Calculated properties

crystal, space group, case, theory, remark, result, experimental value
trigonal Hf3NbFe8, P3m1, -, PET-OMat-S (machine-learned potential), -, shear modulus (Hill average) 63.18 GPa; Young's modulus (Hill average) 159.4 GPa; elastic constant C11 189.9 GPa; elastic constant C12 56.86 GPa; elastic constant C13 71.36 GPa; elastic constant C33 232.2 GPa, -
trigonal HgMg3S3Se, P3m1, in the unit cell of HgCd3S3Se, SevenNet-0 (machine-learned potential), -, shear modulus (Hill average) 19.45 GPa; Young's modulus (Hill average) 49.10 GPa; elastic constant C11 61.16 GPa; elastic constant C12 23.61 GPa; elastic constant C13 17.68 GPa; elastic constant C33 69.89 GPa, -
CdZnTe2, R3m, -, PET-MAD-S 1.6 (machine-learned potential), -, shear modulus (Hill average) 18.48 GPa; Young's modulus (Hill average) 48.31 GPa; elastic constant C11 68.41 GPa; elastic constant C12 27.58 GPa; elastic constant C13 26.00 GPa; elastic constant C33 79.69 GPa, -
wurtzite CdS, -, -, LDA, -, shear modulus (Hill average) 17.96 GPa; Young's modulus (Hill average) 49.29 GPa; elastic constant C11 88.83 GPa; elastic constant C12 54.43 GPa; elastic constant C13 47.39 GPa, "shear modulus 15 GPa, Young's modulus 42 GPa (hexagonal, polycrystal, 293 K), C11 83.1 GPa (wurtzite), C12 53.2 GPa, C13 51 GPa"
rhombohedral Tl2CdSe2O6, R-3m, -, MACE-MPA-0 (machine-learned potential), -, shear modulus (Hill average) 13.33 GPa; Young's modulus (Hill average) 36.66 GPa; elastic constant C11 83.46 GPa; elastic constant C12 46.39 GPa; elastic constant C13 30.93 GPa; elastic constant C33 64.22 GPa, -
rhombohedral PbTiCl6, R3, -, vdW-DF2, -, shear modulus (Hill average) 6.91 GPa; Young's modulus (Hill average) 18.79 GPa; elastic constant C11 30.86 GPa; elastic constant C12 20.93 GPa; elastic constant C13 15.39 GPa, -
wurtzite InAs, -, -, vdW-DF-C09, doubtful, shear modulus (Hill average) 20.40 GPa; Young's modulus (Hill average) 54.46 GPa; elastic constant C11 82.23 GPa; elastic constant C12 49.84 GPa; elastic constant C13 31.19 GPa; elastic constant C33 105.9 GPa, "InAs (F-43m): shear modulus 29.5 GPa (isotropic average of measured elastic constants), Young's modulus 74 GPa"
hexagonal Ru4GeSi, P-6, -, PET-OMat-S (machine-learned potential), -, shear modulus (Hill average) 70.32 GPa; Young's modulus (Hill average) 190.6 GPa; elastic constant C11 290.4 GPa; elastic constant C12 208.1 GPa; elastic constant C13 165.1 GPa; elastic constant C33 323.1 GPa, -
Ga4AlP5, R3m, -, GFN1-xTB (tight binding), -, shear modulus (Hill average) 39.17 GPa; Young's modulus (Hill average) 98.73 GPa; elastic constant C11 127.8 GPa; elastic constant C12 42.98 GPa; elastic constant C13 35.11 GPa; elastic constant C33 135.8 GPa, -
TlGa2AlP4, Pm, -, PET-OMat-S (machine-learned potential), -, shear modulus (Hill average) 40.03 GPa; Young's modulus (Hill average) 100.5 GPa; Poisson's ratio (Hill average) 0.256; longitudinal speed of sound in a polycrystal 5.171 km/s; transverse speed of sound in a polycrystal 2.963 km/s; elastic Debye temperature 347.0 K, -
orthorhombic ZnCrTe2, Pmmm, -, MACE-MPA-0 (machine-learned potential), not the ground state, shear modulus (Hill average) 28.21 GPa; Young's modulus (Hill average) 72.52 GPa; highest zone-centre vibration of the computed cell 159.2 cm⁻¹; Poisson's ratio (Hill average) 0.285; longitudinal speed of sound in a polycrystal 3.811 km/s; transverse speed of sound in a polycrystal 2.088 km/s, -
Na2PbGeS4, C2/m, -, PET-OMat-S (machine-learned potential), -, shear modulus (Hill average) 19.12 GPa; Young's modulus (Hill average) 45.34 GPa; Poisson's ratio (Hill average) 0.186; longitudinal speed of sound in a polycrystal 3.439 km/s; transverse speed of sound in a polycrystal 2.136 km/s; elastic Debye temperature 248.3 K, -
Co6Cu, P-3m1, -, PET-OMat-S (machine-learned potential), -, shear modulus (Hill average) 83.11 GPa; Young's modulus (Hill average) 213.5 GPa; elastic constant C11 292.8 GPa; elastic constant C12 123.3 GPa; elastic constant C13 83.09 GPa; elastic constant C33 319.9 GPa, -
3R-WS2, -, -, rev-vdW-DF2, -, shear modulus (Hill average) 42.31 GPa; Young's modulus (Hill average) 102.5 GPa; elastic constant C11 244.4 GPa; elastic constant C12 54.64 GPa; elastic constant C13 13.82 GPa, WS2 (P63/mmc): Young's modulus 302.4 GPa (monolayer)
cubic In4SbAs3, P-43m, -, r2SCAN, -, shear modulus (Hill average) 25.75 GPa; Young's modulus (Hill average) 66.46 GPa; elastic constant C11 75.71 GPa; elastic constant C12 41.37 GPa; elastic constant C44 33.79 GPa; Poisson's ratio (Hill average) 0.290, -
tetragonal CrWVO6, P-421m, -, MACE-MPA-0 (machine-learned potential), -, shear modulus (Hill average) 81.67 GPa; Young's modulus (Hill average) 214.6 GPa; elastic constant C11 231.2 GPa; elastic constant C12 168.5 GPa; elastic constant C13 142.4 GPa; elastic constant C33 387.9 GPa, -